Simulation summary

Compound, Space group, System, Method, Remark, Volume [Å^3/atom], measured
AlB2-type HfB2, P6/mmm, +2.25% biaxial strain in the (10-10) plane, GGA-PBEsol, -, 10.1, unstrained HfB2 (P6/mmm): volume 9.90 Å³/atom (diffraction)
monoclinic ClISr, #12, -, r2SCAN+rVV10, -, 36.0, -
tetragonal Ca4GeS5, #79, -, MS1, doubtful: the cell isn't fully relaxed, 23.3, -
BaSrTe2, P4/mmm, -, GGA-PBEsol, -, 39.1, -
monoclinic PtS4Se2Sn2, #12, -, HSE06+D3(BJ), -, 21.4, -
B2 RhAl, Pm-3m, +2% uniaxial strain along [110], r²SCAN, -, 13.3, -
In2Ga2NSb3, P3m1, -, PET-MAD-S 1.6 (machine-learned potential), -, 26.6, -
Mg2Si, Fm-3m, -, DFT-LDA, -, 20.4, volume 21.34 Å³/atom (diffraction)
tetragonal Mg4O5Zn, #87, +1% biaxial strain in the (100) plane, DFT-LDA, -, 9.3, -
hexagonal-diamond Ge, #194, -3% uniaxial strain along [1-100], GGA-PBEsol, -, 22.4, "unstrained Ge (Fd-3m): volume 22.63 Å³/atom (298 K, diffraction)"
monoclinic GaGeInN4Zn, #6, -, r2SCAN+SOC, -, 12.4, -
orthorhombic CaGaPt2Sr, #44, -, HISS+SOC, -, 22.5, -